Calculated properties

Formula	Symmetry	Method	Result	measured
VMo	Cmm2	r²SCAN	density 8.462 g/cm3; average nearest-neighbor distance ⟨d_NN⟩ 2.585 Å; lattice parameter a 3.078 Å; b-axis lattice constant 4.420 Å; unit cell dimension c 12.71 Å; average first-shell bond length around the V site 2.772 Å	-
Sr4O3F2	C2/m	r²SCAN	density 4.253 g/cm3; average nearest-neighbor distance ⟨d_NN⟩ 2.482 Å; lattice parameter a 12.26 Å; b-axis lattice constant 3.626 Å; unit cell dimension c 9.267 Å; conventional-cell β 124.1 degrees	-
Au₃BiSe₄	C2/m	GGA-PBEsol	density 10.29 g/cm3; average nearest-neighbor distance ⟨d_NN⟩ 2.615 Å; lattice parameter a 10.84 Å; b-axis lattice constant 7.840 Å; unit cell dimension c 4.241 Å; conventional-cell β 91.16 degrees	-
Sc₃ZnAlIn	I4/mmm	r²SCAN	density 4.729 g/cm3; average nearest-neighbor distance ⟨d_NN⟩ 2.942 Å; lattice parameter a 4.751 Å; unit cell dimension c 21.29 Å; mean interatomic distance between aluminum and its 14 nearest neighbouring atoms 3.194 Å; mean interatomic distance between indium and its 14 nearest neighbouring atoms 3.194 Å	-
Sc₃AlO	Pm3̄m	r²SCAN	density 3.536 g/cm3; average nearest-neighbor distance ⟨d_NN⟩ 2.367 Å; lattice parameter a 4.371 Å; mean Al-site bond distance (CN = 12) 3.091 Å	-
Nb₆BiSb	Pm3̄	r²SCAN	density 9.820 g/cm3; average nearest-neighbor distance ⟨d_NN⟩ 2.711 Å; lattice parameter a 5.316 Å; mean interatomic distance between antimony and its 12 nearest neighbouring atoms 2.964 Å; mean interatomic distance between bismuth and its 12 nearest neighbouring atoms 2.979 Å	-
TiMnAu4	Cmmm	r²SCAN	density 14.63 g/cm3; average nearest-neighbor distance ⟨d_NN⟩ 2.785 Å; mean interatomic distance between manganese and its 10 nearest neighbouring atoms 2.820 Å; mean interatomic distance between titanium and its 10 nearest neighbouring atoms 2.816 Å	-
Sr2CN2I2	C2/m	r²SCAN	density 3.797 g/cm3; average nearest-neighbor distance ⟨d_NN⟩ 2.221 Å; lattice parameter a 9.742 Å; b-axis lattice constant 4.376 Å; unit cell dimension c 9.668 Å; conventional-cell β 95.41 degrees	-
Y₂AuGe	Amm2	r²SCAN	density 7.820 g/cm3; average nearest-neighbor distance ⟨d_NN⟩ 2.914 Å; lattice parameter a 4.272 Å; b-axis lattice constant 4.091 Å; unit cell dimension c 10.87 Å; mean Au-site bond distance (CN = 9) 3.005 Å	-
LiAgO2	C2/c	HSE	density 5.111 g/cm3; average nearest-neighbor distance ⟨d_NN⟩ 1.960 Å; lattice parameter a 5.524 Å; b-axis lattice constant 6.217 Å; unit cell dimension c 5.728 Å; conventional-cell β 104.1 degrees	-
MgSc2Ir	P4/mmm	GGA-PBEsol	density 6.386 g/cm3; average nearest-neighbor distance ⟨d_NN⟩ 2.837 Å; lattice parameter a 3.105 Å; unit cell dimension c 8.268 Å; mean Ir-site bond distance (CN = 8) 2.748 Å	-
KCd₂InTe₂Se₂	Fmm2	r²SCAN	density 4.836 g/cm3; average nearest-neighbor distance ⟨d_NN⟩ 2.724 Å; lattice parameter a 9.229 Å; b-axis lattice constant 10.32 Å; unit cell dimension c 11.41 Å; mean interatomic distance between selenium and its 3 nearest neighbouring atoms 2.667 Å	-
Hf₃Ni₆Zn₂Ga	Immm	r²SCAN	density 11.08 g/cm3; average nearest-neighbor distance ⟨d_NN⟩ 2.594 Å; lattice parameter a 4.255 Å; b-axis lattice constant 6.007 Å; unit cell dimension c 12.76 Å; mean Ni-site bond distance (CN = 8) 2.604 Å	-
CsCl-type RuZr	-	r²SCAN	density 9.217 g/cm3; average nearest-neighbor distance ⟨d_NN⟩ 2.823 Å; lattice parameter a 3.260 Å; mean Zr-site bond distance (CN = 8) 2.823 Å	a = 3.253 Å (diffraction)
Ti4AlGe	I422	r²SCAN	density 4.880 g/cm3; average nearest-neighbor distance ⟨d_NN⟩ 2.610 Å; lattice parameter a 6.274 Å; unit cell dimension c 5.033 Å; mean Ti-site bond distance (CN = 15) 3.047 Å	-
BiSbTe₃	P2/m	r²SCAN+D3(BJ)	density 6.987 g/cm3; average nearest-neighbor distance ⟨d_NN⟩ 3.046 Å; lattice parameter a 7.522 Å; b-axis lattice constant 4.333 Å; unit cell dimension c 10.71 Å; conventional-cell β 103.6 degrees	-
Co₂InGe₂	P3̄m1	r²SCAN	density 8.336 g/cm3; average nearest-neighbor distance ⟨d_NN⟩ 2.369 Å; lattice parameter a 4.328 Å; unit cell dimension c 4.641 Å; mean In-site bond distance (CN = 6) 2.593 Å	-
ordered ZnS₀.₅Te₀.₅	R3m	r²SCAN	density 5.037 g/cm3; average nearest-neighbor distance ⟨d_NN⟩ 2.435 Å; lattice parameter a 4.078 Å; unit cell dimension c 39.89 Å; mean Zn-site bond distance (CN = 4) 2.501 Å	-
Cs₄KNaAt₆	C2/m	HSE	density 4.573 g/cm3; average nearest-neighbor distance ⟨d_NN⟩ 3.740 Å; lattice parameter a 28.40 Å; b-axis lattice constant 5.379 Å; unit cell dimension c 9.323 Å; conventional-cell β 109.1 degrees	-
Mg₃BeSe₂Te₂	R3m	HSE	density 3.797 g/cm3; average nearest-neighbor distance ⟨d_NN⟩ 2.536 Å; lattice parameter a 4.225 Å; unit cell dimension c 42.03 Å; mean Be-site bond distance (CN = 4) 2.521 Å	-
Cs₃KGaI₅	P1	GGA-PBEsol	density 3.866 g/cm3; average nearest-neighbor distance ⟨d_NN⟩ 3.404 Å; lattice parameter a 7.467 Å; b-axis lattice constant 8.821 Å; unit cell dimension c 8.911 Å; mean interatomic distance between potassium and its 6 nearest neighbouring atoms 3.601 Å	-
Cu₂MgGeTe₄	I4̄	GGA-PBEsol	density 5.469 g/cm3; average nearest-neighbor distance ⟨d_NN⟩ 2.581 Å; lattice parameter a 6.057 Å; unit cell dimension c 12.16 Å; mean Cu-site bond distance (CN = 4) 2.550 Å	-
Sr2Pd2Mn2Si3Ge	C2	GGA-PBEsol	density 6.038 g/cm3; average nearest-neighbor distance ⟨d_NN⟩ 2.588 Å; lattice parameter a 5.937 Å; b-axis lattice constant 10.28 Å; unit cell dimension c 5.904 Å; conventional-cell β 90.24 degrees	-
SrBaNH	R3m	HSE	density 4.577 g/cm3; average nearest-neighbor distance ⟨d_NN⟩ 2.686 Å; lattice parameter a 3.882 Å; unit cell dimension c 20.01 Å; mean Ba-site bond distance (CN = 6) 2.894 Å	-
ordered GaAs₀.₂₅P₀.₇₅	I4̄2m	r²SCAN	density 4.450 g/cm3; average nearest-neighbor distance ⟨d_NN⟩ 2.371 Å; lattice parameter a 5.504 Å; unit cell dimension c 11.01 Å; mean P-site bond distance (CN = 4) 2.366 Å	-
Mg₂PbSe₄	I4̄2m	r²SCAN	density 4.601 g/cm3; average nearest-neighbor distance ⟨d_NN⟩ 2.589 Å; lattice parameter a 5.994 Å; unit cell dimension c 11.49 Å; mean Pb-site bond distance (CN = 4) 2.649 Å	-
LuScTi2O7	C2	r²SCAN	density 4.745 g/cm3; average nearest-neighbor distance ⟨d_NN⟩ 1.883 Å; lattice parameter a 6.479 Å; b-axis lattice constant 9.051 Å; unit cell dimension c 5.190 Å; conventional-cell β 100.4 degrees	-
Zn3Sn3Sb4P2	Cm	r²SCAN	density 5.386 g/cm3; average nearest-neighbor distance ⟨d_NN⟩ 2.531 Å; lattice parameter a 7.452 Å; b-axis lattice constant 12.93 Å; unit cell dimension c 7.477 Å; conventional-cell β 109.5 degrees	-
Na₂MgCl₄	Cmmm	r²SCAN	density 2.093 g/cm3; average nearest-neighbor distance ⟨d_NN⟩ 2.593 Å; lattice parameter a 8.028 Å; b-axis lattice constant 11.10 Å; unit cell dimension c 3.778 Å; mean Mg-site bond distance (CN = 6) 2.533 Å	-
Ba2SiO4	I4/mmm	HSE	density 6.264 g/cm3; average nearest-neighbor distance ⟨d_NN⟩ 2.063 Å; lattice parameter a 3.866 Å; unit cell dimension c 13.01 Å; mean Si-site bond distance (CN = 6) 1.868 Å	Ba2SiO4 (Pnma): density 5.4 g/cm³
Sr₄CdAg₃In₄	Pm	r²SCAN	density 6.153 g/cm3; average nearest-neighbor distance ⟨d_NN⟩ 3.050 Å; lattice parameter a 7.994 Å; b-axis lattice constant 4.975 Å; unit cell dimension c 8.454 Å; conventional-cell β 90.70 degrees	-
Mn₃Pd₂PtNi₆	C2/m	r²SCAN	density 10.23 g/cm3; average nearest-neighbor distance ⟨d_NN⟩ 2.597 Å; lattice parameter a 8.989 Å; b-axis lattice constant 5.230 Å; unit cell dimension c 6.384 Å; conventional-cell β 90.53 degrees	-